Computed values

Compound; Symmetry; Case; Method; Remark; Result; lab value
CdSnGeO5; C2/c, no. 15; -; HSE06 hybrid DFT; -; volume 13 Å³/atom; -
SrLiZn; P4/nmm, no. 129; -; r2SCAN meta-GGA; -; "density 3.212 g/cm³; mean distance to the nearest neighbour 3.019 Å; lattice constant a 4.566 Å; lattice constant c 7.931 Å; mean distance from the Li site to its 12 nearest neighbours 3.198 Å"; -
B2NAs; I-42d, no. 122; -; DSH; -; calculated smallest direct gap 3.151 eV; -
La2NiPtBi2; P-4m2; -; mTASK; -; calculated band gap 0.0 eV; -
In5AlP6; P3m1; -; r2SCAN+rVV10; -; mean electron effective mass 0.11 m_e; -
ordered In0.6Ga0.2Al0.2P; Cm, no. 8; at 4 GPa; r2SCAN meta-GGA; -; volume 22 Å³/atom; -
Mo3S5Se; Cm; -; rVV10; without LO-TO splitting; highest zone-center phonon frequency 427 cm-1; -
Zr2CSi; P6_3/mmc, no. 194; -; HSE06 hybrid DFT; without LO-TO splitting; highest zone-center phonon frequency 573 cm-1; -
Ga7P2As2Sb3; R3m, no. 160; -; mTASK; doubtful: the gap is so narrow that the bands may be crossed or inverted; calculated smallest direct gap 0.129 eV; -
Zr3As4; I-43d; -; DFT (PBEsol); -; bulk modulus 127 GPa; -
ZnInAlSeS3; P1, no. 1; -; PET-OMAD-S (machine-learned potential); -; formation energy -0.8 eV/atom; -
PtBiTe; Pmn2_1, no. 31; uniaxially strained by +2.4% along [001]; r2SCAN meta-GGA; -; "density of states within about 0.2 eV of the Fermi level 0.522 states/eV per atom; energy relative to the unstrained cell 4.532 meV/atom; uniaxial stress, positive in tension 2.228 GPa"; -
Rb2NaAgTiSe4; C222, no. 21; -; DFT-LDA; -; calculated smallest direct gap 1.208 eV; -
NbRu2Pt; P4/mmm, no. 123; -; DFT (PBEsol); -; "density of states within about 0.2 eV of the Fermi level 0.765 states/eV per atom; mean Fermi velocity 4.624 10⁵ m/s; shear modulus (Hill average) 174.6 GPa; Young's modulus (Hill average) 438.6 GPa; elastic constant C11 474.8 GPa; elastic constant C12 199.5 GPa"; -
MgZnSn; P6_3/mmc, no. 194; -; r2SCAN meta-GGA; doubtful; density of states within about 0.2 eV of the Fermi level 0.299 states/eV per atom; -
wurtzite-derived Mg2PN3; -; -; r2SCAN+D3(BJ); -; calculated band gap 4.4 eV; band gap 5.3 eV (powder, N K-edge X-ray emission and absorption spectroscopy)
ordered Ba0.5Ca0.5AuAg; P-3m1, no. 164; -; HSE06 hybrid DFT; -; "elastic constant C33 56.28 GPa; elastic constant C44 16.92 GPa; Poisson's ratio (Hill average) 0.326; longitudinal speed of sound in a polycrystal 2.926 km/s; transverse speed of sound in a polycrystal 1.487 km/s; elastic Debye temperature 166.5 K"; -
HfGeP; P4/nmm, no. 129; -; PET-MAD-S 1.6 (machine-learned potential); -; bulk modulus 115 GPa; -
TiAuAl; F-43m; -; mTASK; -; mean electron effective mass 0.81 m_e; -
CdZn6O7; R3m, no. 160; -; MACE-MPA-0 (machine-learned potential); -; formation energy -1.5 eV/atom; -
YScIn2N4; P4/mmm, no. 123; -; r2SCAN meta-GGA; -; volume 13 Å³/atom; -
ordered Sr0.5Ca0.5PtGa2; Amm2, no. 38; -; PET-OMat-S (machine-learned potential); -; lowest optical phonon at the zone centre (negative if imaginary) 68.81 cm⁻¹; -
GeV3C3Sn; Amm2, no. 38; -; PET-MAD-S 1.6 (machine-learned potential); without LO-TO splitting; highest zone-center phonon frequency 664 cm-1; -
AgMnInTe3; P1, no. 1; (100)-plane biaxial strain: +1.5%; HSE06 hybrid DFT; -; largest spin moment on one atom 4.468 μB; -